C6 N6 O3 (P2_1/c, #14) by rVV10 => lowest optical phonon at the zone centre (negative if imaginary) 22.39 cm⁻¹
rutile germania, -0.5% uniaxial strain along [100] by GW (G0W0 from PBE) => theoretical smallest direct gap 3.650 eV; vs expt.: unstrained GeO2 (rutile, P42/mnm): band gap = 4.68 eV (10 K, optical absorption)
ordered In0.4Al0.6P (R3m, #160) by SevenNet-l3i5+D3(BJ) (machine-learned potential) => shear modulus (Hill average) 34.19 GPa, Young's modulus (Hill average) 88.33 GPa, elastic constant C11 120.2 GPa, elastic constant C12 45.28 GPa, elastic constant C13 39.70 GPa, elastic constant C33 147.9 GPa
Bi1 Br1 H1 I1 (P3m1, #156) by LDA => theoretical band gap 0.52 eV
sodium gallium sulfide NaGaS2 (I-42d, #122) by PET-OMAD-S (machine-learned potential) => lowest optical phonon at the zone centre (negative if imaginary) 83.24 cm⁻¹
N1 Pu1 Te1 (P4/nmm, #129), +3% biaxial strain in the (001) plane, other dimensions held by HSE06 => net magnetic moment 1.13 μB/atom
Ge5 Si5 Sn4 (R3m, #160), -2% biaxial strain in the (0001) plane by PBEsol => energy relative to the unstrained cell 9.892 meV/atom, mean in-plane stress, positive in tension -3.178 GPa
Bi3 O1 Se3 (P6_3/m, #176) by PBEsol (remark: doubtful) => density of states within about 0.4 eV of the Fermi level 0.320 states/eV per atom
strontium palladium arsenide Sr2Pd4As3 (I-4m2, #119), +0.5% biaxial strain in the (001) plane by PET-OMat-S (machine-learned potential) => energy relative to the unstrained cell 0.331 meV/atom, mean in-plane stress, positive in tension 0.502 GPa
tantalum tin selenide TaSn3Se8 (P2/m, #10) by LDA => density of states within about 0.4 eV of the Fermi level 0.266 states/eV per atom
CoFe intermetallic (Pmma, #51) by r2SCAN (remark: not the ground state) => net magnetic moment 2.18 μB/atom; vs expt.: CoFe (Pm-3m): saturation moment per atom = 2.42 μB (ordered alloy)
Ti3Pd2NiGa2Al (Amm2) by PBEsol => volume 14.6 Å³/atom